[DFT-r2SCAN] LaHfPt (space group P4/nmm), neutral La-site vacancy (V_La): vacancy-induced change in total magnetic moment = 0.00 Bohr magnetons
[DFT-r2SCAN] HfTi5C4 (space group C2/m), interstitial Al: binding energy (BE) of one additional Al atom = -2.65 eV, insertion voltage V_ins (one Al atom added) = -0.88 V, V(host + one Al atom) − V(host) = 16.5 Å³, net spin moment change of the simulation cell after inserting one aluminum atom = 0.00 Bohr magnetons
[DFT-r2SCAN] Ce₄Rh₄Si₃ (space group C2/c): ΔEf = -0.99 eV atom⁻¹
[HSE06+D3] CuPt-ordered In₀.₅Ga₀.₅P (space group R3m): mean atomic volume = 22.2 Å3/atom
[DFT-r2SCAN] Zr₂Al₃C₄ (space group P6₃/mmc): mean atomic volume = 12.0 Å3/atom
[r²SCAN+rVV10] In₆Se₃S₂ (space group R3̄m): calculated band-gap energy = 0.00 eV
[DFT-r2SCAN] Fe₃₁Ga (space group Fm3̄m): elastic shear modulus = 61 GPa, E-modulus = 164 GPa
[DFT-r2SCAN] (110)-oriented palladium(II) selenide surface (space group P4₂/m): surface formation energy = 0.73 J/m²
[HSE06 with spin-orbit coupling where it matters, at 300 K] Ge2TeSe (space group R-3m): hole density-of-states effective mass (HSE06) = 0.13 m_0
[r²SCAN+rVV10] kesterite-type Cu₂ZnGeTe₄, neutral Te-site vacancy (V_Te), Te-rich limit: E_form = 2.14 eV
[DFT-r2SCAN] PbLaCuS₃ (space group Pnma): mean atomic volume = 22.3 Å3/atom
[r²SCANh] Al₅Sb₃Te₃ (space group Pmm2): calculated band-gap energy = 1.65 eV
[DFT-r2SCAN] Ag₂HgSiSe₄ (space group I4̄2m): elastic shear modulus = 14 GPa, E-modulus = 39 GPa
[DFT-r2SCAN] ZrAl3-type MgPd₃, interstitial F (Fᵢ): binding energy (BE) of one additional F atom = 1.01 eV, V(host + one F atom) − V(host) = 13.2 Å³, net spin moment change of the simulation cell after inserting one fluorine atom = 2.75 Bohr magnetons
[r²SCAN+rVV10] TiRh2Cu (space group Fm-3m), (210) surface: surface formation energy = 2.57 J/m²
[DFT-r2SCAN] NiPd₄ (space group I4/mmm): elongation of the equilibrium crystal habit = 1, flatness of the Wulff construction = 1.044, mean surface energy of the equilibrium morphology = 1.66 J/m², 5 nm particle formation energy = 0.171 eV atom⁻¹, equilibrium morphology sphericity = 0.94
[r²SCANh] Ba₇ScTa₁₆O₄₈ (space group P3̄1m) (remark: the magnetic order is undecided): net spin moment = 0.01 μB/atom
[HSEsol] ZnTe (space group F-43m): calculated band-gap energy = 2.23 eV; vs experiment: band gap = 2.26 eV (bulk)
[DFT-r2SCAN] barium monosilicide (space group Cmcm): ΔEf = -0.53 eV atom⁻¹; vs experiment: formation enthalpy = -100 kJ/mol (give or take 0.03, by Knudsen effusion)
[G0W0 with the Bethe-Salpeter equation (from r²SCAN)] Li6Si2O7 (space group P-421m) (remark: estimated for the indirect exciton, with the direct one at 7.31 eV): calculated optical band gap (G0W0-BSE) = 7.11 eV
[DFT-r2SCAN] (111)-oriented MgPtIn surface (space group F4̄3m): non-dissociative H₂O adsorption energy with the r2SCAN functional = -0.81 eV
[r²SCAN+rVV10] TlSbSeS (space group P-1): ΔEf = -0.40 eV atom⁻¹
[DFT-r2SCAN] Ba₅Nb₂O₉(O₂) (space group C2/c): ρ_calc = 5.97 g/cc, E_coh = 5.99 eV atom⁻¹
[DFT-r2SCAN] Y₄Al₂O (space group I4/mmm): mean atomic volume = 24.1 Å3/atom